{"formula": "FePd₄Au", "sg": "Pmmm", "case": "spins parallel", "xc": "DFT (LDA)", "net spin moment [Bohr magnetons per atom]": 0.69}
{"formula": "In₂Ga₄SeS₅", "sg": "Cm", "case": "+5.4% shear strain between [010] and [100]", "xc": "GW (G0W0@r2SCAN)", "calculated minimum vertical band gap [eV]": 2.247}
{"formula": "Nb3Ru4Ti", "sg": "I4/mmm", "xc": "PET-OMat-S (machine-learned potential)", "Hill-averaged shear modulus GH [GPa]": 71.51, "isotropic Young's modulus in the Voigt–Reuss–Hill (VRH) scheme [GPa]": 193.6, "elastic modulus C11 [GPa]": 308.9, "elastic modulus C12 [GPa]": 178.7, "elastic modulus C13 [GPa]": 178.0, "elastic modulus C33 [GPa]": 293.6}
{"formula": "CoPd₅", "sg": "P6̄2m", "case": "spins up-up-down", "xc": "BLYP", "net spin moment [Bohr magnetons per atom]": 0.22}
{"formula": "Ti₃TaC₃", "sg": "Cmcm", "xc": "HSEsol+SOC", "electronic density of states near the Fermi level (within about 0.4 eV) [states/eV per atom]": 0.287}
{"formula": "In2GaAlO6", "sg": "Cm", "xc": "DFT (r2SCAN)", "remark": "doubtful", "directionally averaged hole effective mass (harmonic mean) [m₀]": 3.417}
{"formula": "CsNaO₈BrCl", "sg": "R3m", "xc": "MACE-MPA-0+D3(BJ) (machine-learned potential)", "elastic modulus C44 [GPa]": 7.06, "Hill-averaged Poisson ratio": 0.291, "polycrystalline P-wave velocity [km s⁻¹]": 2.486, "polycrystalline shear wave velocity [km s⁻¹]": 1.349, "Debye temperature derived from elastic moduli [K]": 173.3}
{"formula": "CoCu", "sg": "P6̄m2", "case": "at 2 GPa", "xc": "LAK", "electronic density of states near the Fermi level (within about 0.2 eV) [states/eV per atom]": 0.441, "average band velocity magnitude at EF [10⁵ m/s]": 5.691, "spin polarisation in the vicinity of the Fermi level [%]": -40.60, "maximum site-projected spin moment [μB]": 1.940}
{"formula": "Cu₄GeTe₅", "sg": "R3̄m", "xc": "DFT (r2SCAN)", "volume per atom [Å³/atom]": 21.4}
{"formula": "SrZnYTaO₆", "sg": "F4̄3m", "xc": "PBEsol+SOC", "electron effective mass m* [m₀]": 0.73}
{"formula": "hexagonal Fe₃Ge", "case": "-2.4% biaxial strain in the (0001) plane", "xc": "MS2", "electronic density of states near the Fermi level (within about 0.2 eV) [states/eV per atom]": 0.477, "spin polarisation in the vicinity of the Fermi level [%]": -15.42, "maximum site-projected spin moment [μB]": 2.206, "ΔE vs. the undeformed cell [meV per atom]": 19.40, "average in-plane stress (σxx + σyy)/2 (tensile > 0) [GPa]": -12.05, "expt.": "unstrained Fe3Ge (hexagonal kagome, Mn3Sn type, P63/mmc): ordered moment = 2 μB (for Fe)"}
{"formula": "ordered Cs₀.₇₅Rb₀.₂₅Cl", "sg": "Im3̄m", "xc": "rev-vdW-DF2", "formation enthalpy [eV atom⁻¹]": -2.17}
{"formula": "Cd₂Zn₄Se₃S₃", "sg": "P1", "xc": "PET-OMAD-S (machine-learned potential)", "remark": "without LO-TO splitting", "maximum zone-center phonon frequency (no LO-TO splitting) [cm^-1]": 309}
{"formula": "BeHg₂SeTe₂", "sg": "Imm2", "xc": "mBJ", "electron effective mass m* [m₀]": 0.10}
{"formula": "Ru₄IrCo", "sg": "P3m1", "case": "-0.8% uniaxial strain along [11-20]", "xc": "DFT (LDA)", "calculated bandgap energy [eV]": 0.00}
{"formula": "VAlO₃", "sg": "P6₃/mmc", "case": "spins up-up-down-down", "xc": "DFT (r2SCAN)", "net spin moment [Bohr magnetons per atom]": 0.00}
{"formula": "In₃AlN₂As₂", "sg": "Pmm2", "xc": "DFT (r2SCAN)", "volume per atom [Å³/atom]": 19.7}
{"formula": "A15 Cr₃Ge", "case": "-4.5% biaxial strain in the (111) plane", "xc": "DFT (PBEsol)", "volume per atom [Å³/atom]": 11.0}
{"formula": "Y₃CoTe", "sg": "P2₁/m", "case": "+4.5% shear strain between [010] and [100]", "xc": "hybrid DFT (HSE06)", "calculated bandgap energy [eV]": 0.00}
{"formula": "LiZnGe", "sg": "P63/mmc", "xc": "DFT (PBEsol)", "elastic modulus C33 [GPa]": 85.09, "elastic modulus C44 [GPa]": 12.39, "Hill-averaged Poisson ratio": 0.282, "polycrystalline P-wave velocity [km s⁻¹]": 4.379, "polycrystalline shear wave velocity [km s⁻¹]": 2.413, "Debye temperature derived from elastic moduli [K]": 319.6}
{"formula": "Co₃Al₃Si", "sg": "R3̄m", "xc": "PET-OMat-S (machine-learned potential)", "formation enthalpy [eV atom⁻¹]": -0.49}
{"formula": "Ge₆Se₅Te", "sg": "C2/m", "case": "+1.5% uniaxial strain along [100]", "xc": "PET-MAD-S 1.6 (machine-learned potential)", "volume per atom [Å³/atom]": 23.9}
{"formula": "TaW₄MoAs₆", "sg": "P3m1", "xc": "PET-MAD-S 1.6 (machine-learned potential)", "volume per atom [Å³/atom]": 17.5}
{"formula": "Sn3Bi2Se3Te3", "sg": "C2/m", "case": "+3% biaxial strain in the (010) plane", "xc": "LAK", "electronic density of states near the Fermi level (within about 0.4 eV) [states/eV per atom]": 0.293}
{"formula": "La₂Mo₂C₃", "sg": "C2/m", "xc": "BEEF-vdW", "volume per atom [Å³/atom]": 16.6}
{"formula": "BeMgO2", "sg": "I-42d", "xc": "DFT (r2SCAN)", "volume per atom [Å³/atom]": 9.0}
{"formula": "CuNbMo₁₄", "sg": "Cmmm", "xc": "DFT (r2SCAN)", "volume per atom [Å³/atom]": 15.6}
{"formula": "B₄NP₂Sb", "sg": "Pm", "xc": "hybrid DFT (HSE06)", "electronic density of states near the Fermi level (within about 0.2 eV) [states/eV per atom]": 0.025}
{"formula": "Ti₆FeGa₂", "sg": "P6̄2m", "xc": "MACE-MPA-0 (machine-learned potential)", "lowest optical phonon frequency at Γ (imaginary shown as negative) [cm^-1]": 89.13}
{"formula": "YGe₃", "sg": "Cmcm", "xc": "PET-MAD-S 1.6 (machine-learned potential)", "volume per atom [Å³/atom]": 20.6}
{"formula": "Ti₂ZnGa", "sg": "P4/mmm", "xc": "DFT (r2SCAN)", "volume per atom [Å³/atom]": 15.3}
{"formula": "C₂F₄", "sg": "P2₁/c", "case": "at 2 GPa", "xc": "r2SCAN+D3(BJ)", "volume per atom [Å³/atom]": 10.6}